[vdW-DF-cx] TiNbN [P4/nmm]: density of electronic states g(E) within roughly 0.2 eV on either side of the Fermi level = 0.522 states/eV per atom
[HSE06] Nb2Pb3O8 [#166]: electron band mass = 1.48 m0
[PBEsol] CdAs2 [#98], (110) in-plane biaxial strain of -1%: optical transition energy (median) = 2.839 eV, E_strained − E_unstrained = 1.847 meV/atom, mean in-plane stress σ∥ (positive = tensile) = -1.088 GPa
[OFR2] CoRh4Mo3 [#35]: formation energy = -0.03 eV atom⁻¹
[HSE06] AgSc2CSn [#123]: density of electronic states g(E) within roughly 0.2 eV on either side of the Fermi level = 0.259 states/eV per atom
[optB88-vdW] BaAuRhP2 [I-4m2]: formation energy = -0.62 eV atom⁻¹
[PET-MAD-S 1.6 (machine-learned potential)] Hg2Zn2SSe3 [#156] (remark: without LO-TO splitting): highest Γ-point phonon frequency = 297 cm⁻¹
[r²SCAN] BiAg3Se4 [#215]: K0 = 50 GPa
[MACE-MPA-0 (machine-learned potential)] Ti2ZrHfAs2 [#63]: formation energy = -0.94 eV atom⁻¹
[HSE06] Ir5Ta4P5 [#82], external pressure of 6 GPa (remark: doubtful: two programs disagree under PBEsol): hole conductivity effective mass (directional harmonic mean) = 1.987 m0
[HSE06] gamma-MoC [P-6m2], +3.6% shear strain between [0001] and [11-20]: density of electronic states g(E) within roughly 0.2 eV on either side of the Fermi level = 0.156 states/eV per atom, mean Fermi speed = 6.413 10⁵ m/s, E_strained − E_unstrained = 12.23 meV/atom, shear stress τ = 10.71 GPa
[MACE-MPA-0 (machine-learned potential)] Ta5Zr2 [#139] (remark: without LO-TO splitting): highest Γ-point phonon frequency = 142 cm⁻¹
[HSE06] GaInSc2O6 [#146], uniaxial strain ε = -0.75% along [11-20]: calculated band-gap energy = 4.90 eV
[r²SCAN+rVV10] Mn6C2O [#136]: density of electronic states g(E) within roughly 0.4 eV on either side of the Fermi level = 0.454 states/eV per atom, spin polarization near the Fermi level = -8.26 %, maximum atom-resolved spin moment = 2.947 Bohr magnetons
[rVV10] C2N4O4S3 [C2/c]: electron band mass = 2.88 m0
[LDA] Pd3Nb4 [#191]: mean atomic volume = 16.0 Å³ per atom
[LDA] Ga5InP2Sb4 [#156] (remark: doubtful: it includes the strain energy of another functional's geometry): formation energy = -0.11 eV atom⁻¹
[r²SCAN] Au2Zr3 [#139]: K0 = 118 GPa
[optB88-vdW] Cu4KS3 [#123], (001) in-plane biaxial strain of -2%: calculated band-gap energy = 0.00 eV; vs expt.: unstrained Cu4KS3 (P4/mmm): band gap = 0 eV (metallic, no gap)
[rSCAN] NbWMo6 [P4/mmm]: reflectance at 589 nm = 57.95 %, optical constant n at 589 nm = 3.890, optical constant k at λ = 589 nm = 3.619, optical constant n at 193 nm = 0.901, optical constant k at λ = 193 nm = 3.250
[HSE06+D3] TiZr2S4Se2 [#156], uniaxial strain ε = +2% along [11-20]: average strain perpendicular to the loading direction = -0.304 %
[HSE06] W2B [#140], applied [001]–[100] shear of +5.4%: density of electronic states g(E) within roughly 0.2 eV on either side of the Fermi level = 0.406 states/eV per atom, E_strained − E_unstrained = 18.15 meV/atom, shear stress τ = 9.311 GPa
[r²SCAN+SOC] Ru2BaSiP [#107], -3% strain along the [001] axis, no transverse cell relaxation: density of electronic states g(E) within roughly 0.2 eV on either side of the Fermi level = 0.388 states/eV per atom, E_strained − E_unstrained = 4.325 meV/atom, uniaxial stress (tension positive) = -2.434 GPa
[PBEsol] Mg3Ni [#221]: c44 = 56.04 GPa, νH = 0.280, longitudinal sound speed in the polycrystalline material = 5.706 km/s, polycrystalline transverse sound velocity = 3.153 km/s, Debye temperature (elastic) = 404.8 K
[PET-OMat-S (machine-learned potential)] Al5Co4Fe [#123]: formation energy = -0.56 eV atom⁻¹
[HSE06] In2O3 [#36], (001) in-plane biaxial strain of +1.5%: calculated band-gap energy = 2.63 eV; vs expt.: unstrained In2O3 (cubic, Ia-3): band gap = 2.6 eV (indirect, forbidden)
[rVV10] C8H7NO2 [P21] (remark: doubtful): electron band mass = 4.07 m0
[HSE06] Ba4SbTe2Cl [#139]: mean atomic volume = 42.4 Å³ per atom
[PET-OMat-S (machine-learned potential)] GaAlBi2ScN5 [#8]: frequency of the lowest Γ-point optical mode (negative values denote imaginary frequencies) = 50.80 cm⁻¹
[PBEsol] Ni2MoZrSi4 [#99]: mean atomic volume = 13.8 Å³ per atom
[PBEsol] Ga3PAsSb [P3m1], +1% uniaxial strain along [0001]: mean atomic volume = 23.8 Å³ per atom
[r²SCAN] Ni2CoTa [#59]: formation energy = -0.23 eV atom⁻¹